Within PBEsol, Au2HgGeTe4 (I-42m) is found to have an energy of formation of -0.03 eV/atom.
Li2Mg2TlGaO6 (C2) was studied in MACE-MPA-0 (machine-learned potential), where its volume equals 10.3 Å³/atom.
Ru2Al3 (I4/mmm) (uniaxially strained by +1% along [100]) was studied in PET-OMat-S (machine-learned potential), where its volume equals 13.9 Å³/atom.
Within LDA, Sr2TeH2 (I4/mmm) is found to have a hole mass (harmonic mean over directions) of 0.621 m_e.
Within LDA, ScCo4Zn (F-43m) (uniaxially strained by +4.5% along [111]) is found to have a net moment of 0.71 μB/atom.
InGaP2 (P3m1) (at 0.5 GPa) was studied in HSE06, where its computed smallest direct gap equals 1.492 eV. As measured, InGaP2 (alloy, F-43m) at ambient pressure has a band gap of 1.9 eV (295 K).
Ru5Si (Cmmm) was studied in PBEsol (remark: without LO-TO splitting), where its top optical phonon equals 273 cm-1.
Within PET-OMat-S (machine-learned potential), Y4RuAg3 (P4/mmm) is found to have an elastic constant C44 of 32.82 GPa, a Poisson's ratio (Hill average) of 0.321, a longitudinal speed of sound in a polycrystal of 3.983 km/s, a transverse speed of sound in a polycrystal of 2.044 km/s and an elastic Debye temperature of 239.8 K.
Within HISS, WFe3 (Pm-3m) (remark: doubtful; without LO-TO splitting) is found to have a top optical phonon of 248 cm-1.
Sc4Ga5Si3 (Cm) was studied in HSE06, where its volume equals 17.7 Å³/atom.
Cu2ZnZrSe4 (I-42m) (sheared by +3% between the [001] and [100] axes) was studied in PBEsol (remark: without LO-TO splitting), where its top optical phonon equals 262 cm-1.
RbLaS2 (P-3m1) was studied in r2SCAN, where its volume equals 31.2 Å³/atom. Experimentally, RbLaS2 (R-3m) has a volume of 30.54 Å³/atom (293 K, diffraction).